DFT results

| formula | symmetry | case | functional | remark | result | experimental value |
|---|---|---|---|---|---|---|
| Li4ZrS3O | Cmc21 | -0.8% uniaxial strain along [100] | DFT-PBE | - | longest center-to-vertex distance in the O coordination polyhedron 2.116 Å; strain averaged over the two transverse directions 0.203 % | - |
| orthorhombic Ag2CoFeF7 | Ima2, #46 | - | DFT (r2SCAN) | - | magnetization M 0.18 μB per atom | - |
| monoclinic BaSr3Si4N8 | Cm, #8 | (001) plane strained biaxially by +3% | DFT-PBEsol | - | mean atomic volume 14.7 Å³ per atom | - |
| cubic KAl2Ga | F-43m, #216 | - | PET-MAD-S 1.6 (machine-learned potential) | - | ΔE_f 0.33 eV per atom | - |
| rhombohedral Fe2Co3Ni3 | R-3m, #166 | - | EAM (force field) | without LO-TO splitting | highest Γ-point phonon frequency 281 1/cm | - |
| hexagonal NbWS4 | P-6m2, #187 | - | rVV10 | - | elastic stiffness constant C33 61.20 GPa; elastic stiffness constant C44 9.70 GPa | - |
| rhombohedral BaAl2PbO6 | R32, #155 | - | DFT (LDA) | - | calculated electronic band gap 0.00 eV | - |
| orthorhombic ordered GeS0.5Se0.5 | Pmn2_1, #31 | - | rev-vdW-DF2 | - | calculated electronic band gap 0.78 eV | GeS0.5Se0.5 (alloy, Pnma): band gap 1.28 eV (optical absorption) |
| monoclinic CoZnO2 | Cm, #8 | (001) plane strained biaxially by -2% | DFT-PBEsol | - | longest center-to-vertex distance in the O coordination polyhedron 1.981 Å; strain perpendicular to the (001) plane 3.171 % | - |
| SnSiO4 | P21 | +2% biaxial strain in the (001) plane | DFT-PBEsol | - | mean atomic volume 18.5 Å³ per atom | - |
| monoclinic PbCdTe2 | Cm, #8 | - | PET-OMAD-S (machine-learned potential) | - | mean atomic volume 30.0 Å³ per atom | - |
| hexagonal BN | - | at 1.5 GPa | r2SCAN+rVV10 | - | a 2.498 Å; c 6.334 Å; volumetric mass density 2.408 g/cc; average nearest-neighbor distance 1.442 Å | BN (hexagonal (h-BN), P63/mmc) at ambient pressure: a = 2.504, c = 6.66 Å; BN (hexagonal, P63/mmc) at ambient pressure: density 2.29 g/cm³ (specific gravity, displacement) |
| cubic MnGa4 | Im-3m, #229 | (001) plane strained biaxially by +2.4% | PET-OMat-S (machine-learned potential) | - | E(ε) − E(0) 9.549 meV/atom; mean in-plane stress σ_∥ (positive = tensile) 3.470 GPa | - |
| orthorhombic SeBr | Aea2, #41 | - | rev-vdW-DF2 | - | longest center-to-vertex distance in the Br coordination polyhedron 2.466 Å | - |
| tetragonal La6CdInC2 | P4/mmm, #123 | (110) plane strained biaxially by +2.4% | DFT-PBEsol | - | strain perpendicular to the (110) plane -1.814 % | - |
| Ga5AlP4As2 | P3m1 | -1.6% uniaxial strain along [11-20] | WC | - | calculated direct gap E_g,dir 0.728 eV | - |